chalcopyrite cadmium tin arsenide in I4̄2d, (110) surface plane, 4.3 Å film
functional: SevenNet-l3i5 (machine-learned potential)
surface energy γ: 0.36 J/m2

fcc gold
functional: PBEsol
density of states N(E) averaged over approximately EF ± 0.4 eV: 0.320 states/eV per atom

MoReS₄ in Pmmn, ultrathin sheet, 1 layer
functional: r2SCAN
density of states N(E) averaged over approximately EF ± 0.2 eV: 0.478 states/eV per atom

LiIn in Pm3̄m, neutral Li-on-In antisite (LiIn), 32-atom cell
functional: LDA
density of states N(E) averaged over approximately EF ± 0.4 eV: 0.293 states/eV per atom

In₂Al₂PAs₃ in Cm, (010) surface plane, 6.2 Å film
functional: PET-MAD-S 1.6+D3(BJ) (machine-learned potential)
surface energy γ: 0.90 J/m2

double perovskite tricalcium tungstate, Cl dopant on an O site (ClO) (site 3 of 3), 8.33% Cl
functional: LDA
calculated widest DOS gap near the Fermi level EF: 2.893 eV
calculated energy gap between occupied and unoccupied states: 0.000 eV
experimental value: undoped Ca3WO6 (P21/c): band gap 3.6 eV (powder, diffuse reflectance)

K₃AuGe₄ in Pmmn
functional: PET-OMAD-S (machine-learned potential)
mean atomic volume: 29.6 A^3/atom
experimental value: volume 30.13 Å³/atom (diffraction)

Ni2Si in Pnma, (010) surface, 5.6 Å film
functional: PBEsol
mean nearest-neighbor separation: 2.286 angstrom
slab thickness d between the centres of the outermost atoms: 3.851 angstrom
shortest nearest-neighbor distance: 2.260 angstrom